Formula	Symmetry	Case	Method	Remark	Calculated Eg [eV]	expt.
rhombohedral FeSc2NaO6	R-3	fixed NaLa2FeO6 cell	PBE0	-	3.2	-
orthorhombic TiY2O5	Cmcm	-	B3LYP	-	5.0	-
monoclinic CrCuO2	C2/m	(001) plane strained biaxially by -1%	PBEsol	-	1.1	unstrained CrCuO2 (R-3m): band gap 3.2 eV
monoclinic Li4RbCsI6	C2/m	-	PBEsol	-	3.8	-
MoO3	-	two-dimensional crystal, biaxially strained in plane by -2%	LDA	-	1.5	-
Ag2FI	R-3m	-	LDA	-	0.0	-
triclinic La3SiI5	P-1	-	PBEsol	-	0.3	-
CrNbHfN3	P3m1	-	PBEsol	not the ground state	0.0	-
rhombohedral Al3InP2As2	R3m	pressurized to 1 GPa	PBEsol	-	1.2	-
CoPt2NiGe4	Pm	+1.6% uniaxial strain along [100]	PBEsol	-	0.0	-
orthorhombic Cu2Cs2Br3Cl3	Fmm2	fixed Cs2Au2Br3Cl3 cell	PBE+D3(BJ)	-	0.4	-
ferroelectric LiTaO3	R3c	-	PBE	-	3.8	band gap 4.8 eV (powder, UV-vis diffuse reflectance)
monoclinic TaSbO5	Pm	(001) plane strained biaxially by -3%	HSE06@PBE	-	3.6	-
trigonal ordered GaTe0.25Se0.75	P3m1	pressurized to 3 GPa	HSE06@PBE	-	0.9	-
rock-salt CdO	-	-	r²SCAN	doubtful: the gap is so narrow that the bands may be crossed or inverted	0.0	optical gap 2.1 eV (mostly optical values, may exceed electronic gap)
cubic perovskite NbKO3	-	(110) plane strained biaxially by -2.25%	HSE06@PBE	-	3.3	-
tetragonal ordered Hf0.5Zr0.5O2	P-4m2	-	GW (G0W0 from PBE)	-	5.8	-
palmierite-type Sr3P2O8	-	-	r²SCAN	-	6.5	-
β-WB	Cmcm	uniaxial [001] strain of +0.75%	rev-vdW-DF2	-	0.0	unstrained WB (β, orthorhombic Bf CrB-type, Cmcm): band gap 0 eV (metallic, no gap)
monoclinic WSnO5	C2	-	AM05	-	2.2	-
monoclinic CuNa2F4	P2_1/c	+3% [010] uniaxial strain, lateral dimensions fixed	PBE	-	1.1	-
tetragonal B2PN	P-4m2	(001) plane strained biaxially by -0.8%	r²SCAN	-	0.7	-
tetragonal YSi2NbO8	I-4m2	-	r²SCAN	-	3.1	-
rhombohedral ordered Sn0.1Ge0.2Si0.7	R3m	(0001) plane strained biaxially by +1.5%	GFN1-xTB (tight binding)	doubtful: the gap is so narrow that the bands may be crossed or inverted	0.0	-
rhombohedral Ag3AsS3	R3c	-	r²SCAN	-	1.1	optical gap 2.01 eV (with the transitions taken as indirect, at an unstated temperature, from a Tauc plot)
cubic MnAl	Pm-3m	-	SCAN	not the ground state	0.0	-
monoclinic BiAu2AsO8	C2	uniaxial [100] strain of +3%	HSE06@PBE	-	2.4	-
δ-WN	P-6m2	+1.5% uniaxial strain along [11-20], other dimensions held	LDA	-	0.0	-
trigonal InZnNiSb	P3m1	+1.5% equibiaxial strain in (0001), other strain components zero	PBE	-	0.0	-
Zr2As2ClBr	-	sheet	LDA	-	1.1	-
thortveitite-type Mn2P2O7	-	(100) plane strained biaxially by +0.5%	LDA	-	1.2	-
InGaN2	P-4m2	-	LDA	-	0.4	In0.5Ga0.5N (alloy, wurtzite, P63mc): band gap 1.75 eV (film, 295 K, optical absorption)